Computed values

AlN (F-43m) was studied in PET-OMAD-S (machine-learned potential), where its atomic volume equals 10.5 Å3/atom. In the lab, AlN (P63mc) shows a volume of 10.43 Å³/atom (diffraction).